Calculated properties

formula	space group	system	theory	remark	result	experimental value
WTi3C4	R-3m	(0001)-plane biaxial strain: -2%	PET-OMat-S (machine-learned potential)	-	E(ε) − E(0) 14.65 meV/atom; mean in-plane normal stress in the tension-positive convention -11.73 GPa	-
TaNiAl	Amm2	-	DFT-PBE	-	cell parameter a 7.985 Å; length of lattice vector b 5.019 Å; cell parameter along the c axis 8.467 Å	-
NbTiV2Si4	Pmmm	-	PET-MAD-S 1.6 (machine-learned potential)	-	formation energy -0.34 eV per atom	-
WMo	P2/m	-	PW91	-	N(E) within ~0.2 eV of EF 0.535 states/eV per atom	-
PbSc2B2S7	R32	-	DFT-r2SCAN	-	harmonic average of the effective mass of holes over crystal directions 1.395 mₑ	-
Hf4SnGeSi2O16	P-4m2	uniaxial [001] strain of +0.8%	DFT-PBEsol	-	average Poisson strain -0.254 %	-
CoCrO4	Cmcm	-	PET-OMat-S (machine-learned potential)	-	volume per atom 12.4 Å^3/atom	volume = 11.92 Å³/atom (diffraction)
HgZnSe2	R3m	(11-20)-plane biaxial strain: +1.6%	DFT-PBE	-	cell parameter a 4.265 Å; cell parameter along the c axis 21.24 Å; crystallographic density Dx 6.411 g/cm³; mean nearest-neighbour (NN) spacing 2.555 Å; distance from mercury to the closest atom in its first coordination shell 2.687 Å; longest Hg bond length in the first coordination shell 2.703 Å	-
Cd4MnSe5	R3m	under 2 GPa pressure	DFT-PBE	-	magnetic moment 0.50 μB per atom	-
LiCuBr2	-	atomically thin sheet, -0.5% in-plane uniaxial strain perpendicular to the shortest lattice vector	HSE06+D3(BJ)	doubtful: the reference from which the result counts may be unsound	IP 6.76 eV	-
CdMgS2	R3m	(0001)-plane biaxial strain: +1%	DFT-PBE	-	perpendicular strain ε⊥ along the (0001) normal -0.792 %	-
Sr3ZrTiRuO9	P3m1	-	DFT-HSE06	doubtful: the run may have ended in a false, metastable or unconverged electronic or spin state	calculated Eg 0.00 eV	-
W2Mo2S3Se5	P3m1	(0001)-plane biaxial strain: +1.5%	GFN1-xTB (tight binding)	-	harmonic average of the effective mass of holes over crystal directions 0.788 mₑ; E(ε) − E(0) 4.761 meV/atom; mean in-plane normal stress in the tension-positive convention 2.686 GPa	-
Mn3WP2As2	Pm	(001)-plane biaxial strain: +2.4%	DFT-r2SCAN	-	magnetic moment 0.90 μB per atom	-
SnGe5N8	R-3m	-	HSE06@PBE	-	calculated Eg^dir 2.548 eV	-
Zn3SSe2	I-4m2	-	DFT-PBE	-	formation energy -0.73 eV per atom	-
Sc2InN3	P-3m1	on the lattice of Sc2GaN3	GW (G0W0@PBE)	-	calculated Eg^dir 3.201 eV	-
Zr3Si3N8	P-6	-	DFT-r2SCAN	doubtful	harmonic average of the effective mass of holes over crystal directions 3.248 mₑ	-
hexagonal Gd2O3	P-3m1	-	DFT-PBEsol	-	crystallographic density Dx 8.675 g/cm³; mean nearest-neighbour (NN) spacing 2.299 Å; cell parameter a 3.705 Å; cell parameter along the c axis 5.836 Å; shortest Gd nearest-neighbor distance 2.229 Å	Gd2O3 (Ia-3): density = 7.407 g/cm³ (291 K, pycnometry)
ReSnTe4	P3m1	-	DFT (LDA)	-	N(E) within ~0.2 eV of EF 0.873 states/eV per atom	-
GaS	-	atomically thin sheet	DFT (LDA)	without LO-TO splitting	ω_max(Γ) 371 cm^-1	-
In2GaAlN4	P21	[100], [010] shear strain component = +4.5%	PET-MAD-S 1.6 (machine-learned potential)	without LO-TO splitting	ω_max(Γ) 716 cm^-1	-
SnGe2SiO8	Cmmm	uniaxial [100] strain of -0.5%	HSE06@PBE	-	calculated Eg 3.69 eV	-
sudburyite (PdSb)	P63/mmc	P63/mmc starting geometry	DFT-PBE	-	volume per atom 21.1 Å^3/atom	volume = 20.10 Å³/atom (diffraction)